1. KCu4AsS4 (P2_1, No. 4), geometry: r2SCAN: r2SCANh calculated E_gap 2.1 eV
2. Li2MoO3(TeO3) (P2_1/c, No. 14): HSE06 calculated E_gap 4.3 eV
3. iridium triarsenide (Im-3, No. 204): RPBE calculated E_gap 0.0 eV
4. alpha-magnesium hydride, geometry: r2SCAN: G0W0@HSE06 calculated E_gap 6.5 eV
5. ZnB12O14(OH)10 (P2_1/c, No. 14): r2SCANh calculated E_gap 7.5 eV
6. Tl2TeBr6 (P4/mnc, No. 128), based on the r²SCAN-rVV10 crystal structure: QSGW with the vertex calculated E_gap 3.5 eV [expt.: optical gap 2.06 eV (optical)]
7. Cs4Ge(P2Se6)2 (Pca2_1, No. 29): HSEsol calculated E_gap 2.4 eV [expt.: Cs4Ge(P2Se6)2 (orthorhombic): band gap 2.0 eV]
8. SrFe2As2 (I4/mmm): HSEsol calculated E_gap 0.2 eV
9. silicon: SCAN calculated E_gap 0.8 eV [expt.: band gap 1.17 eV (indirect)]
10. barium zinc fluoride (Cmc2_1, No. 36): B3LYP calculated E_gap 7.1 eV
11. Rb2Zn3(SeO3)4 (P2_1/c, No. 14), geometry: r2SCAN: G0W0@HSE06 calculated E_gap 7.4 eV
12. Li2PbGeS4 (I-42m, No. 121): LDA calculated E_gap 2.1 eV [expt.: band gap 2.41 eV]
13. RbCu2VS4 (Ama2, No. 40), geometry: r2SCAN: LC-ωPBE calculated E_gap 6.9 eV [expt.: band gap 1.45 eV (optical measurement)]
14. MnAl2O4 spinel (Fd-3m): r2SCAN+U calculated E_gap 3.7 eV
15. cotunnite-type lead(II) bromide (Pnma, No. 62): RPBE calculated E_gap 2.8 eV [expt.: band gap 4.1 eV (8 K, two-photon excitation spectroscopy)]
16. chalcopyrite lithium indium telluride: revPBE+D3 calculated E_gap 1.6 eV [expt.: band gap 1.46 eV (chalcopyrite)]
17. Cs2HgSe2 (Pbam, No. 55), based on the r²SCAN-rVV10 crystal structure: G0W0@HSE06 calculated E_gap 3.9 eV [expt.: optical gap 2.9 eV (powder, diffuse reflectance onset)]
18. chalcopyrite copper indium telluride: optB86b-vdW calculated E_gap 0.0 eV [expt.: band gap 0.95 eV]
19. tetragonal bismuth oxide bromide, based on the r²SCAN-rVV10 crystal structure: LC-ωPBE calculated E_gap 7.7 eV [expt.: optical gap 2.64 eV (powder, indirect, diffuse reflectance Tauc plot)]
20. Zn2GeO4 (R-3): PBE+D3 calculated E_gap 2.1 eV [expt.: band gap 4.68 eV]
21. Na2MnGe2Se6 (I4/mcm), on the r2SCAN+rVV10 structure: PBEsol-1/2 calculated E_gap 1.6 eV [expt.: optical gap 1.93 eV (an indirect gap, at an unstated temperature, by UV-vis-NIR spectroscopy)]
22. Tl2Cu2SnS4 (Ibam): PBE+D3 (remark: D3 may have made this false) calculated E_gap 0.2 eV [expt.: band gap 1.4 eV (powder)]
23. Cs2ZnGe3Te8 (P2_12_12_1, No. 19): HSE06+D3 calculated E_gap 1.1 eV [expt.: band gap 1.07 eV (orthorhombic)]
24. cadmium telluromolybdate (P-42_1m, No. 113), based on the r²SCAN-rVV10 crystal structure: G0W0@HSE06 calculated E_gap 5.3 eV [expt.: band gap 3.59 eV (tetragonal)]